1. orthorhombic SrBiO2I (Cmcm), -0.5% equibiaxial strain in (010): PBEsol a-axis length 5.830 Å, b lattice parameter 13.47 Å, lattice parameter c 5.714 Å, density 6.744 g/cc, mean nearest-neighbour (NN) spacing 2.526 Å, minimum first-shell coordination distance d_min of I 3.503 Å [expt.: SrBiO2I (Cmcm): a = 5.872, b = 13.534, c = 5.736 Å (diffraction, on the paper's own axes)]
2. rhombohedral B4Si (R-3m): LDA formation energy from the elements 0.25 eV per atom [expt.: formation enthalpy = -86.56 kJ/mol (298 K)]
3. orthorhombic LaAu (Cmcm): PBE electronic density of states near the Fermi level (within about 0.2 eV) 0.758 states/eV per atom, Fermi velocity averaged over the Fermi surface 4.278 10⁵ m/s
4. trigonal Cr2WMoN4 (P3m1), (0001) biaxial strain, ε∥ = +2.4%, ε⊥ = 0: LDA electronic density of states near the Fermi level (within about 0.4 eV) 0.595 states/eV per atom, strain energy 27.75 meV atom⁻¹, direction-averaged in-plane stress σip (positive for tension) 19.75 GPa
5. monoclinic MoTe2 (P21/m): LDA volume 24.8 Å^3/atom [expt.: MoTe2 (P63/mmc): volume = 24.96 Å³/atom (diffraction)]
6. tetragonal GeSi3 (P-4m2), -3% equibiaxial strain in (100): PBE lattice parameter c 5.371 Å, density 3.200 g/cc, mean nearest-neighbour (NN) spacing 2.348 Å, minimum first-shell coordination distance d_min of Ge 2.371 Å, longest center-to-vertex distance in the Ge coordination polyhedron 2.401 Å, εzz (z normal to the (100) plane) 1.660 %
7. B2 CsBr, +1.2% equibiaxial strain in (110): PET-OMAD-S (machine-learned potential) volume 38.6 Å^3/atom
8. tetragonal NaMgAs (P4/nmm), -0.75% axial strain in the [001] direction: PBE strain energy 0.280 meV atom⁻¹, uniaxial stress (+ tensile, − compressive) -0.410 GPa
9. monoclinic B2NP (Cm), -0.75% equibiaxial strain in (001): GFN1-xTB (tight binding) volume 8.8 Å^3/atom
10. hexagonal HfVN2 (P-6m2): PBE electronic density of states near the Fermi level (within about 0.2 eV) 0.462 states/eV per atom
11. Ge3Si3N8 (R3), +3% shear strain between [0001] and [11-20]: PBEsol calculated electronic band gap 2.98 eV
12. cubic WO3 (Pm-3m), -0.75% equibiaxial strain in (110): PBEsol (remark: doubtful) hole conductivity effective mass (directional harmonic mean) 1.682 m_0
13. monoclinic Si2CGe (Cm), -2% equibiaxial strain in (010): PBE (remark: doubtful: the k-mesh, or the interpolation on it, may be too coarse) electronic density of states near the Fermi level (within about 0.2 eV) 0.177 states/eV per atom
14. trigonal Zr3CN2 (P-3m1), +0.75% axial strain in the [1-100] direction: PBE electronic density of states near the Fermi level (within about 0.2 eV) 0.298 states/eV per atom
15. CLYC (Cs2LiYCl6): LDA (remark: without LO-TO splitting) highest phonon wavenumber at q = 0 (without LO–TO splitting) 297 cm^-1
16. orthorhombic KEuPd5Cu5 (Cmm2): PBEsol largest local spin magnetic moment μ_spin 6.605 Bohr magnetons